hexagonal GaTe, ultrathin sheet, 2 layers
functional: PBE
calculated electronic band gap: 0.91 eV
measured: GaTe (P63/mmc): smallest direct gap = 1.45 eV (film, optical transmission)

zinc-blende InSb [F-43m], (110) surface, 11.7 Å film
functional: PBEsol
ionization energy: 4.45 eV
measured: ionisation energy = 4.77 eV (single crystal, (110) face, 300 K, p-type, 5e14 cm-3, photoelectric emission)

hexagonal NbSe2 [P63/mmc], ultrathin sheet, 3 layers
functional: LDA
density of states N(E) averaged over approximately EF ± 0.2 eV: 0.903 states/eV per atom

rhombohedral CdPbSSe [R3m]
functional: r²SCAN+rVV10
calculated largest Eg near the Fermi energy: 1.369 eV
calculated energy gap between occupied and unoccupied states: 1.369 eV

In2GaSe3 [P1]
functional: HSE06@PBE
calculated electronic band gap: 1.21 eV

cubic ordered Al0.75In0.25Sb [P-43m]
functional: PBEsol
remark: doubtful
⟨ε∞⟩: 13.38
static refractive index n(0) averaged over directions: 3.658

orthorhombic Ag2GeSiTi2 [Pmn21], neutral vacant titanium site (7-fold site), 24-atom cell
functional: r2SCAN
mean outward relaxation of the nearest neighbours around the defect: -0.029 Å
maximum host-atom displacement Δr_max: 0.133 Å

(100) orthorhombic GePdPtSi surface [Pmn21], 5.4 Å film
functional: rev-vdW-DF2
E_vac − EF: 4.85 eV

Si2CGe [Pmc21], (110) surface, 9.0 Å film
functional: PBE+D3
remark: doubtful: it includes the strain energy of another functional's geometry
surface energy: 0.89 J/m^2

D03 AlFe3
functional: PBE
lattice constant a: 5.740 Å
measured: a = 5.78 Å (face-centred cubic)

monoclinic HfN4Ti2Zr [C2/m]
functional: PBEsol
calculated electronic band gap: 0.00 eV

(100) tetragonal Be2Cd3S4Te surface [I-4m2], 3.9 Å film
functional: PBE+D3(BJ)
remark: doubtful: it includes the strain energy of another functional's geometry
surface energy: 0.43 J/m^2

(11-20) trigonal MnOTeZn surface [P3m1], 3.9 Å film
functional: PBE
average nearest-neighbor distance: 2.097 Å
film thickness (nucleus to nucleus): 3.309 Å
shortest interatomic distance d_min: 1.930 Å

cubic HgLiMgPd [F-43m], gold at the mercury position, 1 in 8
functional: PBE
ΔE_sub: -0.31 eV

orthorhombic ordered InAs0.25Sb0.75 [Amm2]
functional: PET-OMAD-S (machine-learned potential)
average volume per atom: 32.9 Å3/atom

rock-salt LaP [Fm-3m], calcium at the lanthanum position, 1 in 16
functional: PET-MAD-S 1.6 (machine-learned potential)
ΔE_sub: 1.33 eV

rhombohedral Bi3K2Pb [R-3m]
functional: PET-OMat-S (machine-learned potential)
bulk modulus K: 26 GPa

NTi
functional: LDA
remark: doubtful: it includes the strain energy of another functional's geometry
formation enthalpy: -2.26 eV atom⁻¹
measured: formation enthalpy = -332.2 kJ/mol, or -1.722 eV/atom (rock-salt, 298 K)

orthorhombic BrCl5Cs6 [Cmmm], neutral vacant chlorine site (site 1 of 3), 24-atom cell
functional: PBE0
remark: doubtful
net μ_spin per cell: 0.000 Bohr magnetons
largest local spin magnetic moment μ_spin: 0.000 Bohr magnetons

(110) cubic AgLiMg2 surface [Fm-3m], 11.8 Å film
functional: PBE
surface energy: 0.81 J/m^2

Al2B3N4P [Cm], neutral N vacancy (next to 4 B), 30-atom cell
functional: PBEsol
remark: doubtful
calculated largest Eg near the Fermi energy: 0.879 eV

(11-20) rhombohedral ordered Zn0.5Hg0.5Te surface [R3m], 9.1 Å film
functional: PBE+D3(BJ)
ionization energy: 5.09 eV

orthorhombic Hf3N4V [Cmmm]
functional: MACE-MPA-0 (machine-learned potential)
formation enthalpy: -1.61 eV atom⁻¹

Ba2SrTi3O9 [P3m1], Bi substituting for Ti (site 3 of 3), 1 in 6
functional: PBE+U
net μ_spin per cell: 0.986 Bohr magnetons
largest local spin magnetic moment μ_spin: 0.161 Bohr magnetons

1T-GeI2, ultrathin sheet, 1 layer
functional: HSE06@PBE
calculated electronic band gap: 2.87 eV
measured: bulk GeI2 (P-3m1): band gap = 2.59 eV (optical measurement)

rhombohedral BiCo3InS2 [R-3m], tin at the bismuth position, 1 in 4
functional: LDA
remark: doubtful: it includes the strain energy of another functional's geometry
ΔE_sub: -0.84 eV

hexagonal ordered Ta0.5Nb0.5N [P-6m2], vanadium at the tantalum position, 11.1% V
functional: PBEsol
lattice constant a: 2.943 Å
unit-cell parameter c: 5.513 Å
mean dopant-site bond length (CN = 6): 2.155 Å
lattice volume change on a per-atom basis: -1.002 %

monoclinic ordered W0.5Mo0.5Te2 [C2/m], ultrathin sheet, 1 layer
functional: LDA
ionization energy: 4.93 eV

rhombohedral HgPbS2 [R3m], copper at the mercury position, 1 in 7
functional: rev-vdW-DF2
net μ_spin per cell: 1.001 Bohr magnetons
largest local spin magnetic moment μ_spin: 0.230 Bohr magnetons

AlCo, (100)-oriented film, about 8 Å thick (on the ordered crystal's own axes)
functional: LDA
density of states N(E) averaged over approximately EF ± 0.2 eV: 1.097 states/eV per atom
spin polarization near the Fermi level: -32.56 %
largest local spin magnetic moment μ_spin: 0.863 Bohr magnetons

(100) monoclinic AlO3Sc surface [C2/m], 12.5 Å film
functional: SevenNet-0 (machine-learned potential)
surface energy: 0.53 J/m^2

(010) orthorhombic C3HfNbTa surface [Imm2], 6.7 Å film
functional: PBEsol
density of states N(E) averaged over approximately EF ± 0.2 eV: 0.257 states/eV per atom